[r2SCAN] NaPdF6 [R-3]: volume = 13.6 Å³ per atom
[r2SCAN] LiScHfO4 [I-4m2]: electronic permittivity by r2SCAN = 3.89
[HSE06] IrVO4 [Pnc2]: theoretical least direct gap = 0.87 eV
[r2SCAN] Sr3FeO5 [P4/mmm]: density = 5.24 g/cm³, energy above competing phases = 10 meV/atom, cohesive energy = 5.31 eV/atom, states at Fermi level = 0.09 per eV per atom
[r2SCAN] LuMoF6 [P4/m]: net magnetic moment = 0.00 μB per atom
[r²SCAN+rVV10] Sn2(BF4)F3 [C2]: volume = 16.0 Å³ per atom [measured: Sn2(BF4)F3 (P21/c): volume = 16.80 Å³/atom (diffraction)]
[r2SCAN] K3Ni4F12 [Im-3m]: net magnetic moment = 0.00 μB per atom
[r²SCAN linear response] NaFeSe2 [I-42d]: magnon bandwidth by linear response = 164 meV, Curie-Weiss temperature by linear response = -1225 K, magnon speed by linear response = 61.8 km/s